Calculated properties

tetragonal I2OPt2 (No. 141) was studied in GGA-PBE, where its magnetization M equals 0.00 μB/atom.
Within r²SCAN, tetragonal AgF6K2Pd (No. 87) is found to have a crystallographic density Dx of 4.32 g/cm3, an E_compound − E_competing phases of 5 meV atom⁻¹, an E_coh of 3.51 eV/atom and a DOS at EF of 0.13 per eV per atom.
Within r²SCAN, orthorhombic AcCmO3 (No. 62) is found to have a bulk modulus B0 of 129 GPa.
zinc-blende CuF was studied in r2SCAN+rVV10, where its largest atomic magnetic moment equals 0.06 μ_B, its saturation magnetic polarisation Js equals 0.03 T and its unsigned degree of spin polarisation at EF equals 56 %.
CrVO4-type AlO4P was studied in r2SCAN0, where its magnetization M equals 0.00 μB/atom.
In the lab, Br3In (C2/m) shows a density of 4.74 g/cm³ (monoclinic) and a cohesive energy of 2.59 eV per atom (heats of formation). monoclinic Br3In (No. 12) was studied in r2SCAN+rVV10, where its crystallographic density Dx equals 4.76 g/cm3 and its E_coh equals 2.78 eV/atom.
Within r²SCAN, tetragonal AlMn2Pt2 (No. 139) is found to have a largest atomic magnetic moment of 3.89 μ_B, a saturation magnetic polarisation Js of 0.00 T, an unsigned degree of spin polarisation at EF of 0.0 % and an energy by which FM order is favored over the best competing order of -329 meV per magnetic atom.
Within GGA-PBE, LiBaP (P-6m2) is found to have a heat of formation of -0.92 eV/atom.
tetragonal Cl2Fe2O7Pb5 (No. 139) was studied in r2SCAN+U+rVV10, where its largest atomic magnetic moment equals 3.79 μ_B, its saturation magnetic polarisation Js equals 0.00 T and its energy by which FM order is favored over the best competing order equals -276 meV per magnetic atom.
orthorhombic B5IrSc2Ti2 (No. 63) was studied in r²SCAN, where its heat of formation equals -0.99 eV/atom.
orthorhombic AlO4Sb (No. 30) was studied in r²SCAN, where its magnetization M equals 0.00 μB/atom.
Within LDA, rhombohedral Be3GaMn2 (No. 166) is found to have a heat of formation of -0.09 eV/atom.
orthorhombic CoF6MgMn (No. 30) was studied in r2SCAN+U, where its heat of formation equals -3.04 eV/atom.
TmPt5 (F-43m) was studied in r²SCAN, where its crystallographic density Dx equals 18.48 g/cm3, its E_compound − E_competing phases equals 95 meV atom⁻¹ and its DOS at EF equals 0.81 per eV per atom.
Within r²SCAN, double perovskite CeCl6Cs2Na is found to have a largest atomic magnetic moment of 0.99 μ_B, a saturation magnetic polarisation Js of 0.04 T and an energy by which FM order is favored over the best competing order of 0.0 meV per magnetic atom.
rhombohedral Au3BiI6 (No. 146) was studied in r2SCAN+rVV10, where its heat of formation equals -0.17 eV/atom.
Experimentally, Fe2MnO4 (jacobsite, Fd-3m) has a density of 4.99 g/cm³ (X-ray density). orthorhombic Fe2MnO4 (No. 63) was studied in r2SCAN+U, where its crystallographic density Dx equals 5.42 g/cm3 and its E_compound − E_competing phases equals 83 meV atom⁻¹.
monoclinic Cl3ISc (No. 12) was studied in r2SCAN+rVV10, where its crystallographic density Dx equals 2.75 g/cm3, its E_compound − E_competing phases equals 53 meV atom⁻¹ and its E_coh equals 3.88 eV/atom.
orthorhombic Co5Si3Sr (No. 63) (non-spin-polarized) was studied in r²SCAN, where its heat of formation equals -0.21 eV/atom.
Within r2SCAN+rVV10, h-BC3 (No. 194) is found to have an average volume per atom of 10.1 Å^3/atom.
Within r²SCAN, orthorhombic AuGa2Pd2Sr (No. 65) is found to have a calculated band gap Eg of 0.00 eV.
rhombohedral Li3N3O (No. 160) was studied in r2SCANh, where its average volume per atom equals 10.4 Å^3/atom.
orthorhombic AlNiSc (No. 74) was studied in r²SCAN, where its calculated band gap Eg equals 0.00 eV.
NbRhPd2 (P4/mmm) was studied in r²SCAN, where its shear modulus G equals 111 GPa and its modulus of elasticity equals 288 GPa.
trigonal Ba2BeH6 (No. 156) was studied in r²SCAN, where its heat of formation equals -0.52 eV/atom.
Li2AlRhO4 (C2/m) was studied in r²SCAN, where its average volume per atom equals 8.7 Å^3/atom.
Within GGA-PBE, orthorhombic La3Sn7 (No. 65) is found to have a crystallographic density Dx of 7.19 g/cm3, an E_compound − E_competing phases of 0 meV atom⁻¹, an E_coh of 4.13 eV/atom and a DOS at EF of 0.54 per eV per atom.
trigonal Be2F5Rb (No. 150) was studied in r²SCAN, where its crystallographic density Dx equals 2.87 g/cm3, its E_compound − E_competing phases equals -7 meV atom⁻¹ and its E_coh equals 5.02 eV/atom.
Experiment gives Cl3CsSn (cubic perovskite, Pm-3m) a band gap of 2.83 eV (powder, 300 K, UV-visible diffuse reflectance). Within GGA-PBE, cubic Cl3CsSn (No. 198) is found to have a calculated minimum direct band gap of 3.56 eV.
monoclinic Cr(OH)Br2·H2O (No. 8) was studied in r2SCAN+U+rVV10, where its heat of formation equals -1.17 eV/atom.
orthorhombic LiO6OsW (No. 60) was studied in r²SCAN, where its magnetization M equals 0.00 μB/atom.
cubic Cu3LaO12V4 (No. 204) (double counting: following, kelvin: 600) was studied in PBEsol+DMFT at 600 K, paramagnetic, where its gap in the paramagnetic DMFT spectral function equals 0.0 eV, its ratio of the DMFT effective mass to the band mass equals 1.5, its Sommerfeld parameter γ per f.u. in dynamical mean-field theory (DMFT) equals 25.6 mJ/(mol K²), its maximum persistent local magnetic moment along one axis in the paramagnetic state (DMFT) equals 0.3 μ_B and its largest equal-time local moment ⟨m_z²⟩^(1/2) from dynamical mean-field theory (DMFT) equals 1.40 μ_B.